Computed values

| Formula | Symmetry | Case | experimental value | Functional | Remark | Result |
|---|---|---|---|---|---|---|
| V2Ti3C5 | C2/m | - | - | PBEsol | - | DOS near E_F (about ±0.4 eV) 0.342 states/eV per atom; G_VRH 210.9 GPa; modulus of elasticity (Hill average) 509.9 GPa; Poisson's ratio ν_H in the Hill approximation 0.209; polycrystalline longitudinal sound velocity 10.29 km s⁻¹; transverse wave speed c_T in a polycrystalline solid 6.246 km s⁻¹ |
| SnHfS3Se | P3m1 | Sb substituting for S (site 4 of 6), 1 of 18 replaced | - | r2SCAN | doubtful: the moment doesn't fit the electron count, so bands are partly filled on this k-mesh | cell spin magnetic moment 0.750 Bohr magnetons; largest local magnetic moment (spin contribution) 0.215 Bohr magnetons |
| Cu3Nb2O8 | P-1 | - | ordered moment = 0.89 μB (for Cu, the larger of two copper sites' moments, at 1.6 K, by neutron diffraction, on a powder) | r2SCAN+D3(BJ) | not the ground state | largest local magnetic moment (spin contribution) 0.681 Bohr magnetons |
| Bi3Zn4Sr4AsF4 | I4mm | - | - | HSE06 | - | mean atomic volume 22 Å^3/atom |
| MoNb5 | P4/mmm | Mn substituting for Nb (site 1 of 3), 1 of 20 replaced | - | HSE06 | - | DOS near E_F (about ±0.4 eV) 0.928 states/eV per atom |
| Sn3Ge3Se4Te2 | Cm | As substituting for Te (next to 4 Ge and 2 Sn), 1 of 6 replaced | - | PET-MAD-S 1.6 (machine-learned potential) | - | energy of substitution 0.4 eV |
| Cd5MgS2Se4 | R3 | - | - | DD-RSH-CAM | - | computed widest band gap in the vicinity of the Fermi level 2.517 eV; computed energy separation between the highest filled and lowest empty states 2.517 eV |
| Ni3Co | R-3m | (11-20) facet, 6.1 Å thick film | - | PBEsol | - | net magnetization 1.0 Bohr magnetons per atom |